chromium silicide Cr₃Si₄ (I4/mmm) by r2SCAN+rVV10 => calculated E_gap 0.00 eV
barium metaniobate (C2/m), (110) surface plane, 10.8 Å thick layer by hybrid DFT (HSE06) => calculated E_gap 5.40 eV; vs measured: bulk BaNb2O6 (C2221): band gap = 3.84 eV (powder, diffuse reflectance)
MgAg₂GeS₄ (I-4), (100) surface plane, 11.3 Å thick layer by hybrid DFT (HSE06) => calculated E_gap 2.33 eV
Ca-Au-Sn compound Ca₃Au₉Sn₂ (C2/m), (001) surface plane, 13.4 Å thick layer by r2SCAN+SOC => calculated E_gap 0.00 eV
Hf3N4 (R-3m), (10-11) surface, 14.6 Å film by DFT-PBEsol => calculated E_gap 1.01 eV; vs measured: bulk Hf3N4 (cubic (c-Hf3N4), I-43d): band gap = 1.8 eV
Si₅C₃ (P3m1), (11-20) surface plane, 7.9 Å thick layer by DFT (r2SCAN) => calculated E_gap 0.00 eV
magnesium zirconium nitride MgZrN₂ (I4₁/amd) by DFT (LDA) => calculated E_gap 0.49 eV
Ba3SnCl2 (Immm) by HSE03 => calculated E_gap 0.00 eV
strontium calcium telluride SrCa₂Te₃ (Immm), (010) surface plane, 6.4 Å thick layer by DFT-PBEsol => calculated E_gap 1.89 eV
Sc2Mn3Cd4 (Fmmm) by DFT-PBEsol (remark: doubtful: it relaxed to a cell whose proportions differ from the given one's by over 8%) => calculated E_gap 0.00 eV
lanthanum yttrium copper oxide La₂YCu₃O₆ (C2/m), (110) surface plane, 10.8 Å thick layer by hybrid DFT (HSE06) => calculated E_gap 3.61 eV
Ra₂AsI (R-3m), (11-20) surface plane, 9.8 Å thick layer by DFT (r2SCAN) => calculated E_gap 1.15 eV